First-principles data

* Ba2ZnSi2S7 in C2/c, no. 15: hybrid DFT (HSE06) calculated band gap 3.9 eV
* BiB3O6 in Pca21: GW (G0W0@r²SCAN) calculated band gap 6.1 eV [expt.: BiB3O6 (C2): band gap = 4.55 eV (single crystal)]
* C10H12N2O in P-1, no. 2: r²SCAN+rVV10 calculated band gap 2.9 eV
* RbPaTe2Cl in P21/m, no. 11: hybrid DFT (HSE06) calculated band gap 2.2 eV
* lithium chromium oxide LiCr3O8 in C2/m, no. 12: hybrid DFT (HSE06) calculated band gap 3.2 eV
* bismuth gold selenide BiAuSe2 in R-3m, no. 166: hybrid DFT (HSE06) calculated band gap 1.2 eV
* Gd2Zr2O5Se2 in I4/mmm: hybrid DFT (HSE06) calculated band gap 2.7 eV
* platinum indium antimonide PtInSb in F-43m, no. 216: hybrid DFT (HSE06) calculated band gap 0.0 eV
* FeC6H2O4N2·2H2O in P-1, no. 2: hybrid DFT (HSE06) calculated band gap 1.2 eV
* lanthanum gallium aluminum oxide La2GaAlO6 in C2/m, no. 12: GW (G0W0@r²SCAN) calculated band gap 6.0 eV
* FeSbSe in P21/c: hybrid DFT (HSE06) calculated band gap 1.2 eV
* AgZn2GaS4 in I-42m: GW (G0W0@r²SCAN) calculated band gap 2.9 eV
* MgIn2GeN4 in I-42m, no. 121: hybrid DFT (HSE06) calculated band gap 1.9 eV
* EuIn2Pb intermetallic in P4/mmm, no. 123: hybrid DFT (HSE06) calculated band gap 0.0 eV
* Cu2GeF8 in C2/m, no. 12: hybrid DFT (HSE06) calculated band gap 5.0 eV
* barium uranium nitride Ba3UN4 in Fmm2, no. 42: DFT (r2SCAN) calculated band gap 0.9 eV